Calculations on anatase TiO2 in #141 (biaxially strained by -3% in the (110) plane, cell otherwise fixed) with HSE06 yield a calculated band gap of 3.56 eV. In experiments on unstrained TiO2 (anatase, I41/amd), the band gap is 3.26 eV (powder, 300 K, UV-VIS-NIR reflection spectroscopy).
With r²SCAN, we obtain for ZrZn4Sb2As2 in #123 (biaxially strained by +3% in the (001) plane, cell otherwise fixed) a calculated band gap of 0.00 eV.
With GW (G0W0 from PBE), we obtain for ordered Sn0.25Si0.75C in #215 (under uniaxial strain of -3.6% in the [111] direction) a calculated band gap of 2.24 eV.
Calculations on WTi in #65 (biaxially strained by +3% in the (010) plane, cell otherwise fixed) with r²SCAN yield a calculated band gap of 0.00 eV.
With HSEsol, we obtain for PbF4 in #139 (at a pressure of 2 GPa) a calculated band gap of 3.74 eV.
With PBE0@PBE, we obtain for α-Ga2O3 (at a pressure of 2 GPa) a calculated band gap of 5.24 eV. Experimentally, Ga2O3 (α, corundum, R-3c) at ambient pressure has a band gap of 5.1 eV.
Calculations on Al2NiO4 in #227 (under uniaxial strain of -0.75% in the [110] direction) with PBEsol yield a calculated band gap of 0.00 eV. As measured, unstrained Al2NiO4 (spinel, Fd-3m) has an optical gap of 3.34 eV (ceramic, 298 K, direct-transition plot, UV-Vis absorption).
With optB88-vdW, we obtain for Al3B5N8 in #5 (biaxially strained by +3% in the (100) plane, cell otherwise fixed) a calculated band gap of 2.90 eV.